We ran r²SCAN+rVV10 on Ga2Te2Se (Cc) and found that its shear modulus of elasticity is 22.0 GPa, its modulus of elasticity is 54.3 GPa, its Poisson coefficient is 0.23, its crystal density is 5.48 g/cm³, its bulk modulus of elasticity is 33.2 GPa and its elastic anisotropy (universal index) is 0.55. As measured, Ga2Te2Se (defect zincblende, aperiodic 2D vacancy structures, F-43m) has a bulk modulus of 38 GPa (powder, 300 K, high-pressure X-ray diffraction in diamond anvil cell). When SrMnGe2S6 (C2/c, #15) is calculated with r²SCAN+rVV10, the average QTAIM atomic volume of Sr is 18.8 Å^3, the average QTAIM atomic volume of Mn is 15.3 Å^3, the average QTAIM atomic volume of Ge is 13.4 Å^3 and the average QTAIM atomic volume of S is 31.0 Å^3.